Crystal	Symmetry	Case	experiment	Functional	Remark	Result
HfN3NbZr	P63mc, no. 186	-	-	r2SCAN	-	phonon-limited basal-plane resistivity at room temperature 45.29 uOhm cm; ρ_c (phonon-limited, 300 K) 43.26 uOhm cm; e-ph coupling constant 0.357; electron mean free path (EMFP) at room temperature 9.326 nm
AuPd3	I4/mmm, no. 139	(100) plane strained biaxially by -0.75%	-	PBEsol	without LO-TO splitting	maximum zone-center phonon frequency (no LO-TO splitting) 215 cm^-1
Al3Ge2PdZr3	P-62m, no. 189	-	-	PBEsol	-	atomic volume 17.1 A^3/atom
GaAlNP	P3m1	on the lattice of GaAlNAs	-	HSE06	without LO-TO splitting	maximum zone-center phonon frequency (no LO-TO splitting) 700 cm^-1
lanthanum oxyselenide (La2O2Se)	P-3m1, no. 164	under 0.5 GPa	La2O2Se (P-3m1) at ambient pressure: volume 20.44 Å³/atom (diffraction)	HSEsol	-	atomic volume 20.0 A^3/atom
PbSe5Sn4	R-3m, no. 166	-	-	r2SCAN	-	minimum optical phonon frequency ω_min at the Γ point (imaginary modes negative) -45.48 cm^-1
vanadium diantimonide (VSb2)	I4/mcm, no. 140	biaxially strained by -3% in the (110) plane, cell otherwise fixed	-	HSE06	-	density of electronic states g(E) within roughly 0.2 eV on either side of the Fermi level 0.417 states/eV per atom; energy difference ΔE with respect to the unstrained lattice 35.24 meV/atom; half-trace of the in-plane stress tensor (compression negative) -10.44 GPa
CaHfO3	R3c	-	CaHfO3 (Pnma): formation enthalpy -433 kcal/mol, or -3.755 eV/atom (298 K)	HSE06	doubtful: it includes the strain energy of another functional's geometry	formation energy per atom -3.45 eV/atom